CdY$_2$Se$_4$ (P2/c, monoclinic) by r²SCAN => atomic volume 28.9 Å^3/atom
PdRuY$_2$ (Fm-3m, cubic) by r2SCAN+rVV10 => atomic volume 20.1 Å^3/atom
KCdPO4 (P63) by r²SCAN => atomic volume 16.1 Å^3/atom
1T-HfS$_2$ by r2SCAN+rVV10 => atomic volume 22.4 Å^3/atom
trigonal Bi$_2$Mg$_3$ by r²SCAN => atomic volume 27.9 Å^3/atom
tetragonal KHF$_2$ by r2SCAN+rVV10 => atomic volume 12.9 Å^3/atom [measured: volume = 13.68 Å³/atom (diffraction)]
ZnPbLi$_2$O$_4$ (I-4, tetragonal) by r2SCAN+rVV10 => atomic volume 12.1 Å^3/atom
Cd1 Cu1 Ti2 (P4mm, No. 99) by r²SCAN => atomic volume 16.4 Å^3/atom
Pd$_3$Te$_2$ (R32, rhombohedral) by r²SCAN => atomic volume 21.5 Å^3/atom
Hg$_5$Bi$_2$Si$_4$F$_{36}$ (P-3, trigonal) by r²SCAN => atomic volume 13.3 Å^3/atom
ReW$_2$Si$_6$ (Immm, orthorhombic) by PBEsol => atomic volume 13.2 Å^3/atom
B2 PdMg by r²SCAN => atomic volume 15.7 Å^3/atom [measured: volume = 15.78 Å³/atom (diffraction)]
Sm2Bi4O9 (P21212), no spin by r²SCAN => atomic volume 17.4 Å^3/atom
CuLaPbS$_3$ (Pnma, orthorhombic) by r2SCAN+rVV10 => atomic volume 21.9 Å^3/atom
PdRhTe2 (P-3m1) by BEEF-vdW => atomic volume 21.8 Å^3/atom
CaAsO$_2$I (Cmcm, orthorhombic) by r²SCAN => atomic volume 19.1 Å^3/atom
Ga$_2$Sc$_2$ZnO$_7$ (P6$_3$mc, hexagonal) by r²SCAN => atomic volume 11.2 Å^3/atom
CuKRbP (Pbcm, orthorhombic) by r2SCAN+rVV10 => atomic volume 26.9 Å^3/atom
Pr2ScPt2 (R-3) by r²SCAN => atomic volume 24.8 Å^3/atom
Dy1 Ge2 Ni2 (I4/mmm, No. 139) by r²SCAN => atomic volume 15.8 Å^3/atom
half-Heusler RhThSb by r2SCAN+D4 => atomic volume 24.9 Å^3/atom
hexagonal Gd$_2$O$_2$S by r²SCAN => atomic volume 17.2 Å^3/atom [measured: volume = 17.12 Å³/atom (diffraction)]
InKO$_2$ (R-3m, rhombohedral) by r²SCAN => atomic volume 14.5 Å^3/atom
ScBaKGe$_2$O$_7$ (Cc, monoclinic) by PBEsol => atomic volume 14.2 Å^3/atom